Simulation summary

Compound  Space group  Functional  Average volume per atom [A^3/atom]  experiment
CoClF$_{2}$  P-1  r²SCAN+U+rVV10  16.2  -
La$_{2}$Sc$_{3}$Ga$_{4}$  P2$_{1}$/c  r2SCAN  23.8  -
Ta$_{2}$Pt$_{9}$Cu  P4/mmm  r2SCAN  15.2  -
Ca2Ag3Cl8  C2/m  r²SCAN+rVV10  25.1  -
Mg$_{14}$HfNb  Amm2  r2SCAN  21.9  -
NbOIBrCl  C2  r²SCAN+rVV10  27.3  -
La$_{4}$InGa$_{2}$  R-3m  r2SCAN  30.5  -
ordered SrAg$_{2}$Sb$_{0.5}$As$_{1.5}$  P-4m2  r2SCAN  23.2  -
Sr$_{2}$Au$_{3}$Al$_{4}$Ge  P-4m2  r2SCAN  21.2  -
CeRuGeSi  P2$_{1}$/m  r2SCAN  19.1  -
C$_{6}$H$_{8}$AuCl$_{5}$N$_{4}$  C2/c  r²SCAN+rVV10  13.5  volume 14.07 Å³/atom (213 K, diffraction)
Sc4Bi2N  I4/mmm  r2SCAN  21.1  -
ScNiRuSn  F-43m  r2SCAN  15.8  -
Sr$_{3}$Mg$_{2}$Sn$_{9}$  Immm  r2SCAN  29.3  -
Eu$_{2}$(AsO$_{4}$)(CO$_{3}$)  P-1  r2SCAN  12.9  -
FrYZnSe$_{3}$  Cmcm  r²SCAN+rVV10  30.4  -
Sc$_{4}$PdGa$_{3}$  P4/mmm  r2SCAN  18.5  -
Ba$_{3}$Rh$_{8}$B$_{6}$  Fmmm  r2SCAN  14.7  -
Na$_{3}$Sc$_{3}$GeO$_{8}$  R-3m  r2SCAN  12.0  -
RbAgPuCl$_{6}$  P-31c  r²SCAN+U  33.8  -
Ag$_{3}$InF$_{8}$  P1  r2SCAN  17.0  -
La2Rh4InSn3  P-4m2  r2SCAN  21.8  -
Ti$_{5}$ZnAl$_{3}$  P6$_{3}$/mcm  r2SCAN  16.2  -
Li$_{2}$PbOsCl$_{8}$  P-1  r²SCAN+rVV10  23.9  -
Ti$_{3}$Zn$_{2}$  I4/mmm  r2SCAN  15.8  -
CaPd$_{4}$Ag$_{2}$  I4/mmm  r2SCAN  17.7  -
Fe2Pt  I41/amd  r2SCAN  13.4  -
Ca$_{5}$Mg$_{3}$  Cmmm  r2SCAN  34.1  -
LiAsSe$_{2}$  P1  r2SCAN  22.4  LiAsSe2 (Cc): volume 21.74 Å³/atom (100 K, diffraction)
Cs$_{3}$CePa$_{3}$Se$_{8}$  R-3m  r²SCAN+rVV10  35.1  -
SrRuZnP  P4/nmm  r2SCAN  22.1  -
Ga$_{2}$S$_{3}$  Cm  r²SCAN+rVV10  23.4  Ga2S3 (Cc): volume 21.34 Å³/atom (294 K, diffraction)